With SevenNet-l3i5 (machine-learned potential), we obtain for SrSnF₄ (R-3m) a G_Hill of 26.57 GPa, a Young's modulus (Voigt–Reuss–Hill average) of 70.50 GPa, an elastic tensor component C11 of 104.1 GPa, an elastic tensor component C12 of 50.61 GPa, an elastic tensor component C13 of 51.12 GPa and an elastic tensor component C33 of 95.78 GPa. Calculations on CsBr (P6₃/mmc) with WC yield a G_Hill of 2.36 GPa, a Young's modulus (Voigt–Reuss–Hill average) of 6.60 GPa, a total energy with respect to the CsCl structure type of 67.47 meV atom⁻¹ and a Voigt-Reuss-Hill Poisson ratio ν_VRH of 0.399. In experiments on CsBr (CsCl structure, Pm-3m), the Young's modulus is 22.39 GPa (polycrystal, 298 K, Voigt-Reuss-Hill average of single-crystal constants, from single-crystal elastic constants). In experiments on CsBr (Pm-3m), the Poisson's ratio is 0.27. In experiments on CsBr (cubic, Pm-3m), the shear modulus is 8.8 GPa (polycrystal, 293 K). Calculations on Al with PET-OMAD-S (machine-learned potential) yield a G_Hill of 37.09 GPa, a Young's modulus (Voigt–Reuss–Hill average) of 96.61 GPa, a Voigt-Reuss-Hill Poisson ratio ν_VRH of 0.302, a polycrystalline longitudinal sound velocity of 6.876 km/s, a speed of sound (shear waves, polycrystal) of 3.660 km/s and a Debye temperature (elastic) of 481.4 K. Measurements on it find a shear modulus of 26.2 GPa (high purity, annealed), a Young's modulus of 70 GPa (bulk), a Poisson's ratio of 0.35 (polycrystal, 295 K), a longitudinal speed of sound of 6374 m/s (293 K), a transverse speed of sound of 3.04 km/s (298 K) and a Debye temperature of 420 K (cubic). Calculations on Pt₃Fe (Pm-3m) (with the lattice vectors of Ni₃Fe) with EAM (force field) yield a G_Hill of 63.08 GPa, a Young's modulus (Voigt–Reuss–Hill average) of 183.3 GPa, an elastic tensor component C11 of 670.0 GPa, an elastic tensor component C12 of 636.8 GPa and an elastic tensor component C44 of 140.5 GPa.